Simulation summary

## alpha-quartz silicon dioxide in No. 152, -1% biaxial strain in the (0001) plane
non-SCC DFTB (tight binding) results
min. optical phonon freq. at Γ (imag. as negative): 115.8 cm^-1

## tetragonal lithium indate, -3.6% biaxial strain in the (001) plane, other dimensions held
PBE+D3 results
remark: without LO-TO splitting
ω_max(Γ): 619 cm^-1

## hcp cobalt metal in No. 194, +2% biaxial strain in the (0001) plane, other dimensions held
GGA-PBEsol results
net magnetization: 1.60 μB/atom
lab value: unstrained Co (hexagonal, P63/mmc): saturation moment per atom = 1.71 μB (low temperature)

## Sr2HfTiO6 in P4/mmm
GGA-PBE results
average volume per atom: 13.2 Å³/atom

## ordered Cd₀.₅Zn₀.₅S₀.₅Se₀.₅ in No. 156
MACE-MPA-0 (machine-learned potential) results
single-crystal elastic constant C44: 17.19 GPa
Hill-averaged Poisson ratio: 0.330
aggregate compressional wave velocity VP: 4.102 km s⁻¹
transverse sound velocity vt of the polycrystalline aggregate: 2.065 km s⁻¹
θD^el: 235.7 K

## Ba4HfZrTi2O12 in I4/mmm
GGA-PBEsol results
average electron effective mass: 0.59 m₀

## ScInGa₂O₆ in No. 146
GGA-PBE results
static dielectric constant: 17.7

## HfSnS₄ in No. 164, +0.8% uniaxial strain along [11-20]
r²SCAN results
calculated band-gap energy: 1.36 eV

## ordered MgS₀.₂₅Se₀.₅Te₀.₂₅ in No. 156
PBE0 results
calculated band-gap energy: 3.11 eV

## Ni₂PClBr₂, nanosheet, +3% uniaxial strain in its plane, at right angles to a shortest lattice vector
GGA-PBEsol results
remark: doubtful
E_strain: 3.730 meV/atom

## ZrSi2O6 in C222, +3% shear strain between [001] and [100]
PBE0@PBE results
calculated Eg (direct): 7.717 eV

## LiYAgP2 in Pmmm, +2% uniaxial strain along [010]
optB88-vdW results
average DOS within approximately ±0.2 eV of the Fermi level: 0.348 states/eV per atom

## In3GaSe3S in P3m1
r2SCAN+D3(BJ) results
calculated Eg (direct): 0.965 eV

## ZnSc₂Se₂Te₂ in No. 5
SevenNet-l3i5 (machine-learned potential) results
average volume per atom: 32.5 Å³/atom

## ordered Sn₀.₁₂₅Ge₀.₈₇₅ in No. 25
r2SCAN+SOC results
average DOS within approximately ±0.2 eV of the Fermi level: 0.020 states/eV per atom

## GaIn₂ in No. 164
DFT-LDA results
average DOS within approximately ±0.2 eV of the Fermi level: 0.382 states/eV per atom
average band velocity magnitude at EF: 13.19 10⁵ m/s

## CoCu in No. 227
PET-OMat-S (machine-learned potential) results
formation enthalpy: 0.13 eV per atom

## molybdenum in No. 229
GGA-PBE results
average DOS within approximately ±0.2 eV of the Fermi level: 0.629 states/eV per atom
average band velocity magnitude at EF: 7.726 10⁵ m/s
G_VRH: 116.7 GPa
aggregate Young's modulus Y (VRH): 304.4 GPa
single-crystal elastic constant C11: 458.7 GPa
single-crystal elastic constant C12: 159.5 GPa
lab value: shear modulus = 125.6 GPa (bcc, polycrystal, 298 K), Young's modulus = 325 GPa (bcc, 298 K), C11 = 455 GPa (single crystal), C12 = 176 GPa (bcc)

## rhombohedral BFO in No. 161, at 5 GPa
GGA-PBE results
harmonic average of the effective mass of holes over crystal directions: 3.322 m₀
largest local spin magnetic moment μ_spin: 3.661 Bohr magnetons
lab value: BiFeO3 (rhombohedrally distorted perovskite, R3c) at ambient pressure: ordered moment = 4.11 μB (single crystal, for Fe)

## IrCo₃Si₄ in No. 146
PET-OMat-S (machine-learned potential) results
min. optical phonon freq. at Γ (imag. as negative): 121.4 cm^-1

## α-V2O5 in Pmmn
DFT-LDA results
remark: doubtful: it relaxed to a cell whose proportions differ from the given one's by over 8%
formation enthalpy: -2.53 eV per atom
lab value: formation enthalpy = -1600 kJ/mol, or -2.3 eV/atom (298 K)

## MnFeP₂ in No. 31
GGA-PBEsol results
average DOS within approximately ±0.4 eV of the Fermi level: 0.686 states/eV per atom
spin polarization P close to the Fermi level: -31.13 %
largest local spin magnetic moment μ_spin: 0.722 Bohr magnetons

## CoAl2Cu in P-6m2
PET-OMat-S (machine-learned potential) results
formation enthalpy: -0.21 eV per atom

## sphalerite (zinc(II) sulfide)
PBEsol+D3(BJ) results
average volume per atom: 18.7 Å³/atom
lab value: volume = 19.78 Å³/atom (diffraction)